DFT (r2SCAN) predicts that LiBa4Pu3O12 [C2/m, monoclinic] has a calculated minimum vertical gap between the valence and conduction bands of 0.99 eV and a calculated electronic band gap E_g with SOC included of 0.90 eV. hybrid DFT (HSE06) predicts that Ag6ClF7 [R3, rhombohedral] has a calculated minimum vertical gap between the valence and conduction bands of 0.29 eV, a calculated electronic band gap E_g with SOC included of 0.17 eV and a calculated SOC-corrected minimum direct gap of 0.22 eV. Experiment gives AsS (realgar, P21/c) a band gap of 2.5 eV. hybrid DFT (HSE06) predicts that arsenic monosulfide (AsS) [P212121, orthorhombic] has a calculated minimum vertical gap between the valence and conduction bands of 2.48 eV and a calculated electronic band gap E_g with SOC included of 2.41 eV. hybrid DFT (HSE06) gives InCr3Te3 [P63/m, hexagonal] a calculated minimum vertical gap between the valence and conduction bands of 1.05 eV and a calculated electronic band gap E_g with SOC included of 0.81 eV. hybrid DFT (HSE06) gives In2SnBr6 [R3, rhombohedral] a calculated minimum vertical gap between the valence and conduction bands of 3.22 eV, a calculated electronic band gap E_g with SOC included of 2.67 eV and a calculated SOC-corrected minimum direct gap of 3.20 eV. hybrid DFT (HSE06) gives C10H10N4OS [P-1] a calculated minimum vertical gap between the valence and conduction bands of 3.32 eV and a calculated electronic band gap E_g with SOC included of 3.11 eV. r2SCAN+rVV10 predicts that KLiBaBr4 [P21/m, monoclinic] has a calculated minimum vertical gap between the valence and conduction bands of 4.75 eV. hybrid DFT (HSE06) predicts that K3Ca2RhO6 [C2/m, monoclinic] has a calculated minimum vertical gap between the valence and conduction bands of 1.72 eV. GW (G0W0@r2SCAN) predicts that MgZnSe2 [I-42d, tetragonal] has a calculated minimum vertical gap between the valence and conduction bands of 3.67 eV, a quasiparticle weight at the valence band maximum of 0.79, a Z_CBM of 0.82, a calculated electronic band gap E_g with SOC included of 3.55 eV and a calculated SOC-corrected minimum direct gap of 3.55 eV. hybrid DFT (HSE06) gives Ca2Fe22O33 [P1] a calculated minimum vertical gap between the valence and conduction bands of 1.08 eV. GW (G0W0@r2SCAN) gives iron(III) phosphate (FePO4) [Cmcm, orthorhombic] a calculated minimum vertical gap between the valence and conduction bands of 3.44 eV, a calculated electronic band gap E_g with SOC included of 3.42 eV, a quasiparticle weight at the valence band maximum of 0.70 and a Z_CBM of 0.62. hybrid DFT (HSE06) predicts that MnNp3N6 [Cmc21] has a calculated minimum vertical gap between the valence and conduction bands of 0.52 eV. In experiments on SrHfO3 (Pnma), the band gap is 6.1 eV (film, spectroscopic ellipsometry). In experiments on SrHfO3 (cubic perovskite, Pm-3m), the band gap is 6.1 eV. hybrid DFT (HSE06) predicts that strontium hafnate (SrHfO3) [R-3c, rhombohedral] has a calculated minimum vertical gap between the valence and conduction bands of 5.79 eV, a calculated electronic band gap E_g with SOC included of 5.70 eV and a calculated SOC-corrected minimum direct gap of 5.70 eV. hybrid DFT (HSE06) gives Na2CeAcTe4 [P2/m, monoclinic] a calculated minimum vertical gap between the valence and conduction bands of 2.17 eV. hybrid DFT (HSE06) predicts that C10H18N4O6 [P-1, triclinic] has a calculated minimum vertical gap between the valence and conduction bands of 5.87 eV and a calculated electronic band gap E_g with SOC included of 5.85 eV. hybrid DFT (HSE06) gives cobalt thiogallate (CoGa2S4) [I-4, tetragonal] a calculated minimum vertical gap between the valence and conduction bands of 3.26 eV.